Calculated properties

Compound	Space group	Case	Functional	Remark	Result	experiment
rock-salt ZrN	Fm-3m	neutral N vacancy, 32-atom cell, N-rich	PET-OMat-S (machine-learned potential)	-	defect formation energy 3.3 eV	-
BaSr2Cl6	P-6	-	PBEsol	-	electron effective mass 0.57 mₑ	-
Ge₃As₄	No. 215	-	r2SCAN	-	longitudinal wave velocity of the polycrystalline aggregate 4.421 km s⁻¹; aggregate shear-wave velocity VS 2.600 km s⁻¹; θD from elastic constants 300.4 K	-
Ni₃Sn₂Sb₂	No. 12	(001) surface plane, 5.2-Å-thick slab	SevenNet-0 (machine-learned potential)	-	γ_surf 0.5 J/m^2	-
NbCo₂Ni	No. 123	-	LDA	doubtful: it includes the strain energy of another functional's geometry	formation enthalpy -0.3 eV/atom	-
In₃GaAl₂P₆	No. 115	-	PBE	-	lattice constant a 4.044 Å; unit cell dimension c 17.23 Å	-
CoNiAl₂	No. 25	(110) surface plane, 8.7-Å-thick slab	PBEsol	-	electronic DOS in a window of about ±0.2 eV centered on the Fermi energy 0.882 states/eV per atom	-
Mg2Cd2HgTeSe4	C2	(100) surface, 14.5 Å film	PBEsol	doubtful: the cells may differ in a second way, such as a distortion that only some of them made, so their differences needn't come from the stated change	γ_surf 0.7 J/m^2	-
Ge3Si	R-3m	neutral Si-on-Ge antisite (site 1 of 3), 72-atom cell	PBE	-	mean outward relaxation of the nearest neighbours around the defect -0.043 Å; largest displacement of a host atom 0.049 Å	-
ZnSiAs₂	No. 160	Sb-on-Zn substitution, sublattice concentration 1/7	RPBE	doubtful: it includes the strain energy of another functional's geometry	substitution energy 1.6 eV	-
TiNbO4	I-4m2	-	PBE	doubtful	electronic DOS in a window of about ±0.4 eV centered on the Fermi energy 0.497 states/eV per atom; spin polarization around the Fermi energy 45.49 %	-
MgAg2	Cmcm	(001) surface, 9.5 Å film	PBE	-	calculated energy gap 0.0 eV	-
ordered W₀.₅Mo₀.₅Ge₀.₂₅Si₁.₇₅	No. 6	neutral Si vacancy defect (site 7 of 7), 24-atom supercell	PBEsol	-	mean outward relaxation of the nearest neighbours around the defect -0.023 Å; largest displacement of a host atom 0.136 Å	-
TiCu	No. 123	-	PET-MAD-S 1.6 (machine-learned potential)	doubtful: it relaxed to a cell whose proportions differ from the given one's by over 8%	cell volume per atom 14 Å^3/atom	volume 14.08 Å³/atom (diffraction)
PbGe₇	No. 156	neutral F interstitial, 32-atom supercell	PBEsol	-	electronic DOS in a window of about ±0.4 eV centered on the Fermi energy 0.164 states/eV per atom	-
GaAl2P3	P3m1	(11-20) surface, 5.8 Å film	PBEsol	-	mean nearest-neighbour (NN) spacing 2.339 Å; distance between the top and bottom atomic planes of the slab 4.263 Å; separation of the closest pair of atoms 2.317 Å	-
L10 PdAu	No. 123	-	PET-OMat-S (machine-learned potential)	-	arithmetic mean of the Voigt and Reuss shear moduli 27.82 GPa; Hill-averaged Young's modulus 78.59 GPa; mixing energy relative to Pd and Au in the Fm3̄m structure -97.68 meV atom⁻¹; Poisson's ratio (Voigt–Reuss–Hill average) 0.412; longitudinal wave velocity of the polycrystalline aggregate 3.499 km s⁻¹; aggregate shear-wave velocity VS 1.352 km s⁻¹	-
RuIr	No. 187	-	LDA	-	electronic DOS in a window of about ±0.2 eV centered on the Fermi energy 0.915 states/eV per atom; Fermi velocity averaged over the Fermi surface 5.311 10⁵ m/s	-
Ni₂Au	No. 12	(100) surface plane, 19.6-Å-thick slab	PBE	-	magnetic moment 0.4 Bohr magnetons per atom	-
MgI₂	-	2D slab	HSE06+D3(BJ)	-	calculated largest Eg near the Fermi energy 4.630 eV; calculated HOMO-LUMO energy gap ΔEHL 4.630 eV	-
ordered Mg₀.₂₅Cd₀.₂₅Zn₀.₅O	No. 38	(010) surface plane, 3.9-Å-thick slab	LDA	-	work function Φ 5.9 eV	-
monoclinic HfO₂	-	-	AM05	doubtful: it includes the strain energy of another functional's geometry	formation enthalpy -3.6 eV/atom	formation enthalpy -1145 kJ/mol (298 K, Barin thermochemical tables)
NiSiAs	F-43m	(110) surface, 9.9 Å film	LDA	-	mean nearest-neighbour (NN) spacing 2.332 Å; distance between the top and bottom atomic planes of the slab 7.877 Å; separation of the closest pair of atoms 2.225 Å	-
SnBi₂SeS₂	No. 71	-	SCAN	doubtful: it includes the strain energy of another functional's geometry	excess enthalpy over a mechanical mixture of Immm SnBi₂Se₃ and Immm SnBi₂S₃ 11.33 meV atom⁻¹	-
MgCd2Zn3O6	C2	-	SevenNet-0 (machine-learned potential)	-	formation enthalpy -1.5 eV/atom	-
Ba₃Ti₂NbO₉	No. 164	-	PBE	-	formation enthalpy -3.0 eV/atom	-
SnPtS₂Se₂	No. 156	P-on-S substitution (next to 3 Pt), sublattice concentration 1/8	PBE+D3(BJ)	-	lattice constant a 3.735 Å; unit cell dimension c 10.39 Å; average bond length at the dopant site (3 nearest neighbors) 2.393 Å; volume change per atom -1.472 %	-
ZrGeSi4N8	P1	-	PBE	-	excess enthalpy over a mechanical mixture of Cc GeSi₂N₄ and Cc ZrSi₂N₄ 72.03 meV atom⁻¹	-
ThAgPO	No. 129	(100) surface plane, 5.9-Å-thick slab	r2SCAN	-	γ_surf 1.6 J/m^2	-
Sc₃CoC₄	No. 71	(100) surface plane, 5.1-Å-thick slab	r2SCAN	-	mean nearest-neighbour (NN) spacing 1.823 Å; distance between the top and bottom atomic planes of the slab 3.349 Å; separation of the closest pair of atoms 1.342 Å	-
HfSSe	P3m1	sheet, 3 layers	r2SCAN	doubtful	CBM depth below vacuum 5.2 eV	-
Tl₂TiF₆	No. 164	-	LDA	-	formation enthalpy -2.9 eV/atom	-